| Crystal | Space group | System | experimental value | Theory | Remark | Result |
|---|---|---|---|---|---|---|
| Mo1 Si8 W3 | No. 10 | biaxial ε_∥ = +3%, (010) plane | - | GGA-PBEsol | - | volume 14.1 Å³ per atom |
| Mo2 S8 V1 W1 | No. 25 | biaxial ε_∥ = -1.5%, (100) plane | - | PBE+D3(BJ) | - | theoretical band gap 0.00 eV |
| Bi1 Nb1 O10 Sb2 | No. 6 | - | - | SevenNet-l3i5 (machine-learned potential) | - | lowest optical phonon at the zone centre (negative if imaginary) -116.3 cm⁻¹ |
| Hg1 Mg2 Se1 Te2 | No. 44 | - | - | GGA-PBEsol | - | formation energy -0.65 eV per atom |
| NbO | Pm-3m | - | - | MACE-MPA-0 (machine-learned potential) | - | lowest optical phonon at the zone centre (negative if imaginary) 63.67 cm⁻¹ |
| SnSi | F-43m | -1.5% biaxial strain in the (111) plane | - | PET-MAD-S 1.6+D3(BJ) (machine-learned potential) | without LO-TO splitting | highest zone-center phonon frequency 352 cm⁻¹ |
| Ge1 O6 Si2 | No. 5 | +2.4% strain applied along the [001] axis | - | GGA-PBEsol | - | energy relative to the unstrained cell 1.995 meV/atom; uniaxial stress, positive in tension 2.110 GPa |
| Hf2 O8 Ti1 Zr1 | No. 25 | - | - | GGA-PBEsol | - | volume 10.7 Å³ per atom |
| O4 Si1 Ti1 | No. 65 | - | - | r²SCAN | - | bulk modulus 269 GPa |
| CuAu-type CuInSe2 | - | - | - | GGA-PBE | - | lowest optical phonon at the zone centre (negative if imaginary) 51.73 cm⁻¹ |
| B2 Mn1 | No. 191 | biaxial ε_∥ = -2.4%, (11-20) plane | - | GGA-PBE | not the ground state | strain normal to the (11-20) plane 1.168 % |
| cubic BaZrO3 | - | - | volume = 14.73 Å³/atom (diffraction) | MACE-MPA-0+D3(BJ) (machine-learned potential) | - | volume 15.2 Å³ per atom |
| As2 Ga1 In1 | No. 186 | at 2 GPa | - | GGA-PBEsol | - | volume 22.8 Å³ per atom |
| Al1 In1 O3 | No. 155 | - | - | r²SCAN | - | shear modulus (Hill average) 96.53 GPa; Young's modulus (Hill average) 251.5 GPa; elastic constant C11 376.0 GPa; elastic constant C12 178.7 GPa; elastic constant C13 125.9 GPa |
| Al1 Ga1 In1 O6 Y1 | No. 146 | ε_biax = +1% in the (0001) plane, all other strains zero | - | GGA-PBEsol | - | hole mass (harmonic mean over directions) 2.112 m_e; energy relative to the unstrained cell 3.232 meV/atom; mean in-plane stress, positive in tension 4.764 GPa |
| In1 Sc1 Sn1 | No. 216 | - | - | PET-MAD-S 1.6 (machine-learned potential) | - | formation energy -0.01 eV per atom |
| NdS | Fm-3m | - | volume = 22.92 Å³/atom (diffraction) | PET-OMat-S (machine-learned potential) | - | volume 23.8 Å³ per atom |
| Ga1 Ge2 Sb1 Te5 | No. 156 | - | - | DFT-LDA | - | density of states within about 0.2 eV of the Fermi level 0.273 states/eV per atom |
| O6 Re1 W1 | No. 123 | biaxial ε_∥ = -3%, (110) plane | - | GGA-PBE | doubtful | energy relative to the unstrained cell 37.08 meV/atom |
| Ge1 N4 Si2 | No. 160 | - | - | CHGNet 0.3.0 (machine-learned potential) | - | volume 9.1 Å³ per atom |
| Hg1 P1 Se2 | No. 166 | at 1 GPa | - | PBE+D3 | - | density of states within about 0.2 eV of the Fermi level 0.483 states/eV per atom; mean Fermi velocity 6.943 10⁵ m/s |
| Ag1 Se2 Y1 | No. 156 | - | Ag1 Se2 Y1 (orthorhombic, AgErSe2 type, P212121): density = 5.79 g/cm³ (X-ray density) | GGA-PBE | - | density 5.204 g/cm³; mean distance to the nearest neighbour 2.712 Å; lattice constant a 4.708 Å; lattice constant c 5.896 Å; mean distance from the Y site to its 4 nearest neighbours 2.767 Å |
| Al2PAs | R3m | - | - | DFT-LDA | - | elastic constant C13 41.42 GPa; elastic constant C33 160.9 GPa; elastic constant C44 40.42 GPa; Poisson's ratio (Hill average) 0.262; Vickers hardness (empirical estimate) 6.933 GPa; longitudinal speed of sound in a polycrystal 6.735 km/s |
| Mg1 O4 Zn3 | No. 156 | biaxial ε_∥ = +2.4%, (0001) plane | Mg0.25Zn0.75O (alloy, wurtzite, P63mc): band gap = 3.8 eV (film, 300 K, optical absorption) | DFT-LDA | - | theoretical smallest direct gap 1.129 eV |